DFT results

[PBEsol] Heusler AlCu2Zr: stiffness matrix element C44 = 69.13 GPa, intraband plasma frequency ωp (isotropic average) = 5.359 eV, bulk resistivity × MFP, directional mean = 12.11 10⁻¹⁶ Ω m², ν_VRH = 0.337, longitudinal acoustic velocity (polycrystalline average) = 5.528 km s⁻¹, polycrystalline shear wave velocity = 2.741 km s⁻¹
[PBEsol] Heusler MgNi2In (space group Fm-3m): stiffness matrix element C44 = 88.21 GPa, ν_VRH = 0.340
[SevenNet-0 (machine-learned potential)] HfWN2 (space group P-6m2): stiffness matrix element C44 = 66.82 GPa, ν_VRH = 0.390, longitudinal acoustic velocity (polycrystalline average) = 6.423 km s⁻¹, polycrystalline shear wave velocity = 2.731 km s⁻¹, elastic-constant Debye temperature TD = 417.7 K
[PBEsol] Al2Au (space group Fm-3m, no. 225), with the lattice vectors of PtAl2: stiffness matrix element C44 = 54.58 GPa, ν_VRH = 0.366, longitudinal acoustic velocity (polycrystalline average) = 5.017 km s⁻¹, polycrystalline shear wave velocity = 2.303 km s⁻¹, elastic-constant Debye temperature TD = 300.2 K; vs experiment: unstrained Al2Au (CaF2 type, Fm-3m): Debye temperature 297 K (calorimetric, from 1.4-4.2 K heat capacity, low-temperature calorimetry)
[SevenNet-0 (machine-learned potential)] HfV3CN3 (space group P4mm, no. 99): stiffness matrix element C44 = 6.11 GPa, ν_VRH = 0.432, longitudinal acoustic velocity (polycrystalline average) = 6.000 km s⁻¹, polycrystalline shear wave velocity = 2.070 km s⁻¹, elastic-constant Debye temperature TD = 327.3 K
[PET-OMAD-S (machine-learned potential)] Al2CuPt (space group P-6m2, no. 187): stiffness matrix element C44 = 68.48 GPa, ν_VRH = 0.332, longitudinal acoustic velocity (polycrystalline average) = 4.530 km s⁻¹, polycrystalline shear wave velocity = 2.274 km s⁻¹, elastic-constant Debye temperature TD = 313.8 K
[PET-OMAD-S (machine-learned potential)] wurtzite AlN: stiffness matrix element C44 = 104.2 GPa, ν_VRH = 0.248, longitudinal acoustic velocity (polycrystalline average) = 10.36 km s⁻¹, polycrystalline shear wave velocity = 5.999 km s⁻¹, elastic-constant Debye temperature TD = 906.3 K; vs experiment: C44 118 GPa, Poisson's ratio 0.24 (ceramic, 298 K, hot-pressed), longitudinal speed of sound 10.72 km/s (typical polycrystalline ceramic, density 3.23 g/cm3), transverse speed of sound 6333 m/s (wurtzite), Debye temperature 950 K (wurtzite, 0 K, calorimetric)
[PET-OMAD-S (machine-learned potential)] ZrHfO4 (space group I41/a): stiffness matrix element C44 = 34.97 GPa, ν_VRH = 0.315, longitudinal acoustic velocity (polycrystalline average) = 5.812 km s⁻¹, polycrystalline shear wave velocity = 3.019 km s⁻¹, elastic-constant Debye temperature TD = 452.6 K
[PBEsol] CaCN2 (space group R-3m), at 6 GPa: stiffness matrix element C44 = -6.07 GPa
[PBEsol] NaNCO (space group R3m, no. 160): stiffness matrix element C44 = 0.22 GPa
[LDA] fluorite-type VH2: stiffness matrix element C44 = 105.7 GPa, ν_VRH = 0.285, longitudinal acoustic velocity (polycrystalline average) = 8.210 km s⁻¹, polycrystalline shear wave velocity = 4.502 km s⁻¹, elastic-constant Debye temperature TD = 827.7 K
[PET-MAD-S 1.6 (machine-learned potential)] WTa2CN2 (space group P-6m2, no. 187): stiffness matrix element C44 = 164.6 GPa, ν_VRH = 0.231, longitudinal acoustic velocity (polycrystalline average) = 5.893 km s⁻¹, polycrystalline shear wave velocity = 3.486 km s⁻¹, elastic-constant Debye temperature TD = 519.7 K
[PBE] B1 RbH: stiffness matrix element C44 = 7.94 GPa, ν_VRH = 0.200, longitudinal acoustic velocity (polycrystalline average) = 2.964 km s⁻¹, polycrystalline shear wave velocity = 1.815 km s⁻¹, elastic-constant Debye temperature TD = 197.2 K
[PET-OMAD-S (machine-learned potential)] PbFBr (space group P4/nmm, no. 129): stiffness matrix element C44 = 18.49 GPa, ν_VRH = 0.329, longitudinal acoustic velocity (polycrystalline average) = 2.883 km s⁻¹, polycrystalline shear wave velocity = 1.456 km s⁻¹, elastic-constant Debye temperature TD = 174.3 K
[SevenNet-l3i5 (machine-learned potential)] Hf2MoNbN4 (space group I-4m2): stiffness matrix element C44 = 32.28 GPa, ν_VRH = 0.387, longitudinal acoustic velocity (polycrystalline average) = 5.817 km s⁻¹, polycrystalline shear wave velocity = 2.498 km s⁻¹, elastic-constant Debye temperature TD = 374.1 K
[PBEsol] RuWGe2 (space group Fm-3m, no. 225): stiffness matrix element C44 = 32.11 GPa, intraband plasma frequency ωp (isotropic average) = 6.190 eV, bulk resistivity × MFP, directional mean = 6.199 10⁻¹⁶ Ω m², ν_VRH = 0.402, longitudinal acoustic velocity (polycrystalline average) = 4.790 km s⁻¹, polycrystalline shear wave velocity = 1.939 km s⁻¹
[r2SCAN] Ga2Au (space group Fm-3m, no. 225): stiffness matrix element C44 = 26.25 GPa, intraband plasma frequency ωp (isotropic average) = 7.727 eV, bulk resistivity × MFP, directional mean = 10.51 10⁻¹⁶ Ω m², ν_VRH = 0.399, longitudinal acoustic velocity (polycrystalline average) = 3.345 km s⁻¹, polycrystalline shear wave velocity = 1.370 km s⁻¹
[PET-MAD-S 1.6 (machine-learned potential)] HfNb2C (space group P6_3/mmc, no. 194): stiffness matrix element C44 = 32.97 GPa, ν_VRH = 0.359, longitudinal acoustic velocity (polycrystalline average) = 4.814 km s⁻¹, polycrystalline shear wave velocity = 2.260 km s⁻¹, elastic-constant Debye temperature TD = 299.6 K
[PBEsol] B2 CuSc (space group Pm-3m, no. 221): stiffness matrix element C44 = 52.40 GPa, intraband plasma frequency ωp (isotropic average) = 5.238 eV, bulk resistivity × MFP, directional mean = 9.547 10⁻¹⁶ Ω m², ν_VRH = 0.307, longitudinal acoustic velocity (polycrystalline average) = 5.359 km s⁻¹, polycrystalline shear wave velocity = 2.830 km s⁻¹
[PET-OMAD-S (machine-learned potential)] ZnSrSbF (space group P4/nmm, no. 129): stiffness matrix element C44 = 18.92 GPa, ν_VRH = 0.328
[PBEsol] Al2PtRh (space group P4/mmm, no. 123): stiffness matrix element C44 = 99.41 GPa
[PBEsol] rock-salt CaO (space group Fm-3m), at 8 GPa: stiffness matrix element C44 = 77.56 GPa, ν_VRH = 0.246, longitudinal acoustic velocity (polycrystalline average) = 8.632 km s⁻¹, polycrystalline shear wave velocity = 5.009 km s⁻¹, elastic-constant Debye temperature TD = 708.2 K; vs experiment: CaO (Fm-3m) at ambient pressure: Poisson's ratio 0.21 (300 K, isotropic average from elastic moduli), transverse speed of sound 4.92 km/s (298 K), Debye temperature 671 K (300 K, from elastic constants); CaO (NaCl type, Fm-3m) at ambient pressure: C44 81 GPa (single crystal, 298 K, adiabatic); CaO (rock salt, Fm-3m) at ambient pressure: longitudinal speed of sound 8.15 km/s (polycrystal)
[PET-OMAD-S (machine-learned potential)] rutile-type RuO2: stiffness matrix element C44 = 103.0 GPa, highest Γ-point phonon frequency of the simulation cell = 713.2 cm⁻¹, ν_VRH = 0.344
[PET-OMAD-S (machine-learned potential)] wurtzite ZnS (space group P63mc), at 5 GPa: stiffness matrix element C44 = 27.35 GPa, ν_VRH = 0.346, longitudinal acoustic velocity (polycrystalline average) = 5.648 km s⁻¹, polycrystalline shear wave velocity = 2.738 km s⁻¹, elastic-constant Debye temperature TD = 348.6 K; vs experiment: ZnS (P63mc) at ambient pressure: C44 28.6 GPa, Poisson's ratio 0.31 (single crystal); ZnS (phase not stated) at ambient pressure: Debye temperature 310 K; ZnS (sphalerite, F-43m) at ambient pressure: longitudinal speed of sound 5.31 km/s, transverse speed of sound 2.56 km/s (mean value for mineral)
[PET-OMat-S (machine-learned potential)] AlCuNi (space group I4mm, no. 107): stiffness matrix element C44 = 103.3 GPa, ν_VRH = 0.377
[PET-OMAD-S (machine-learned potential)] 2H-YCuO2 (space group P63/mmc): stiffness matrix element C44 = 37.27 GPa, ν_VRH = 0.307
[PET-OMat-S (machine-learned potential)] omega-phase Hf: stiffness matrix element C44 = 41.05 GPa, ν_VRH = 0.271, longitudinal acoustic velocity (polycrystalline average) = 3.525 km s⁻¹, polycrystalline shear wave velocity = 1.975 km s⁻¹, elastic-constant Debye temperature TD = 232.7 K; vs experiment: Hf (P63/mmc): Poisson's ratio 0.29 (298 K), longitudinal speed of sound 3671 m/s, or 3.671 km/s, Debye temperature 254 K; Hf (hcp, P63/mmc): transverse speed of sound 2000 m/s
[PET-OMAD-S (machine-learned potential)] In2BP3 (space group I-4m2): stiffness matrix element C44 = 40.96 GPa, ν_VRH = 0.309, Vickers hardness (empirical model) = 5.628 GPa, longitudinal acoustic velocity (polycrystalline average) = 5.410 km s⁻¹, polycrystalline shear wave velocity = 2.844 km s⁻¹, elastic-constant Debye temperature TD = 348.7 K
[PBE] Ag (space group Fm-3m, no. 225): stiffness matrix element C44 = 41.99 GPa, intraband plasma frequency ωp (isotropic average) = 8.975 eV, bulk resistivity × MFP, directional mean = 8.682 10⁻¹⁶ Ω m², ν_VRH = 0.362, longitudinal acoustic velocity (polycrystalline average) = 3.583 km s⁻¹, polycrystalline shear wave velocity = 1.664 km s⁻¹; vs experiment: C44 44 GPa (fcc, single crystal), plasma energy 9.2 eV (Drude fit with constant interband permittivity), Poisson's ratio 0.38 (298 K), longitudinal speed of sound 3650 m/s (298 K), transverse speed of sound 1660 m/s, or 1.66 km/s
[SevenNet-0 (machine-learned potential)] YScN2 (space group P4/nmm, no. 129): stiffness matrix element C44 = 100.6 GPa, ν_VRH = 0.265, longitudinal acoustic velocity (polycrystalline average) = 7.891 km s⁻¹, polycrystalline shear wave velocity = 4.464 km s⁻¹, elastic-constant Debye temperature TD = 624.3 K
[PBEsol] WRu2Al (space group Fm-3m): stiffness matrix element C44 = 127.7 GPa, ν_VRH = 0.404
[PET-OMAD-S (machine-learned potential)] TaAs (space group I4_1md, no. 109): stiffness matrix element C44 = 91.06 GPa, ν_VRH = 0.281, longitudinal acoustic velocity (polycrystalline average) = 4.919 km s⁻¹, polycrystalline shear wave velocity = 2.713 km s⁻¹, elastic-constant Debye temperature TD = 349.5 K